{"formula": "Al₂Mg₃O₁₂Si₃", "sg": "Ia3̄d", "xc": "vdW-DF3-opt2", "a-axis lattice constant [angstrom]": 11.496, "expt.": "a = 11.454 Å (300 K, diffraction)"}
{"formula": "GdIn₃", "sg": "Pm3̄m", "xc": "r2SCANh", "a-axis lattice constant [angstrom]": 4.632, "expt.": "a = 4.607 Å (single crystal, 295 K, X-ray diffraction)"}
{"formula": "Ba₂GdNbO₆", "sg": "I4/m", "xc": "DFT-LDA", "a-axis lattice constant [angstrom]": 5.883, "cell length c [angstrom]": 8.455, "expt.": "a = 5.994, c = 8.511 Å (tetragonal)"}
{"formula": "AsSe₃Tl₃", "sg": "R3m", "xc": "optB88-vdW", "a-axis lattice constant [angstrom]": 10.056, "cell length c [angstrom]": 7.182, "expt.": "a = 9.87, c = 7.094 Å (single crystal, single-crystal X-ray diffraction)"}
{"formula": "Be₂C", "sg": "Fm3̄m", "xc": "BEEF-vdW", "a-axis lattice constant [angstrom]": 4.328, "expt.": "a = 4.34 Å (CaF2 type)"}
{"formula": "AlB2-type ZrB2", "sg": "P6/mmm", "xc": "r2SCAN+D3", "a-axis lattice constant [angstrom]": 3.156, "cell length c [angstrom]": 3.534, "expt.": "a = 3.17, c = 3.532 Å (polycrystal, X-ray diffraction)"}
{"formula": "NdB6", "sg": "Pm-3m", "xc": "r2SCAN0", "a-axis lattice constant [angstrom]": 4.117, "expt.": "a = 4.126 Å (CaB6 type, single crystal, X-ray diffraction)"}
{"formula": "rock-salt LaP", "xc": "vdW-DF3-opt2", "a-axis lattice constant [angstrom]": 6.013, "expt.": "a = 6.02 Å (cubic)"}
{"formula": "zinc-blende BeTe", "xc": "rVV10", "a-axis lattice constant [angstrom]": 5.699, "expt.": "a = 5.59 Å (zincblende)"}
{"formula": "CaTiSiO5", "sg": "C2/c", "xc": "RPBE", "a-axis lattice constant [angstrom]": 6.758, "b [angstrom]": 8.826, "cell length c [angstrom]": 7.197, "unit cell parameter beta [degrees]": 114.28}
{"formula": "Mo2C", "sg": "Pbcn", "xc": "rev-vdW-DF2", "a-axis lattice constant [angstrom]": 4.731, "b [angstrom]": 6.044, "cell length c [angstrom]": 5.206, "expt.": "a = 4.733, b = 6.029, c = 5.205 Å (orthorhombic beta phase, 300 K, Pbcn setting, powder XRD, on the paper's own axes)"}
{"formula": "LaOs4Sb12", "sg": "Im-3", "xc": "r2SCANh", "a-axis lattice constant [angstrom]": 9.335, "expt.": "a = 9.309 Å (filled skutterudite, powder X-ray diffraction)"}
{"formula": "AsClHg₃S₄", "sg": "P6₃mc", "xc": "r2SCAN0", "a-axis lattice constant [angstrom]": 7.468, "cell length c [angstrom]": 9.304, "expt.": "a = 7.45, c = 9.022 Å (single crystal, 293 K, single-crystal X-ray diffraction)"}
{"formula": "GdPt2", "sg": "Fd-3m", "xc": "r2SCANh", "a-axis lattice constant [angstrom]": 7.664, "expt.": "a = 7.637 Å (MgCu2 type)"}
{"formula": "danburite (B₂CaO₈Si₂)", "xc": "GGA-PBEsol", "a-axis lattice constant [angstrom]": 8.048, "b [angstrom]": 7.730, "cell length c [angstrom]": 8.771, "expt.": "a = 8.047 Å (powder, 298 K, Guinier-Hagg XRD with Si standard, on the paper's own axes)"}
{"formula": "body-centered cubic Ta", "xc": "MS2", "a-axis lattice constant [angstrom]": 3.276, "expt.": "a = 3.303 Å (293 K, X-ray diffraction)"}
{"formula": "C14 TiCr2", "sg": "P63/mmc", "xc": "OFR2", "a-axis lattice constant [angstrom]": 4.832, "cell length c [angstrom]": 7.772, "expt.": "a = 4.921, c = 7.984 Å (MgZn2 type)"}
{"formula": "Na2O", "sg": "Fm-3m", "xc": "LAK", "a-axis lattice constant [angstrom]": 5.472, "expt.": "a = 5.55 Å (295 K)"}
{"formula": "AgTe", "sg": "Pnma", "xc": "LAK", "remark": "it relaxed far from the starting structure", "a-axis lattice constant [angstrom]": 21.250, "b [angstrom]": 9.079, "cell length c [angstrom]": 5.028, "expt.": "a = 20.1, b = 8.882, c = 4.614 Å (diffraction, on the paper's own axes)"}
{"formula": "rock-salt AsPr", "xc": "HSE", "a-axis lattice constant [angstrom]": 6.079, "expt.": "a = 6.01 Å (NaCl type, 298 K)"}
{"formula": "C₂CaK₂O₆", "sg": "R3̄m", "xc": "optB88-vdW", "a-axis lattice constant [angstrom]": 5.401, "cell length c [angstrom]": 17.817, "expt.": "a = 5.38, c = 18.12 Å (bütschliite)"}
{"formula": "beta-CN₂Sr", "sg": "R3̄m", "xc": "MS2", "a-axis lattice constant [angstrom]": 3.971, "cell length c [angstrom]": 15.097, "expt.": "a = 3.973, c = 15.028 Å (293 K, diffraction)"}
{"formula": "hexagonal CW", "sg": "P6̄m2", "xc": "vdW-DF-cx", "a-axis lattice constant [angstrom]": 2.904, "cell length c [angstrom]": 2.836, "expt.": "a = 2.906, c = 2.838 Å (hexagonal, X-ray diffraction)"}
{"formula": "zircon-type NdO₄V", "xc": "SCAN", "a-axis lattice constant [angstrom]": 7.337, "cell length c [angstrom]": 6.424, "expt.": "a = 7.331, c = 6.436 Å (zircon, powder XRD Rietveld)"}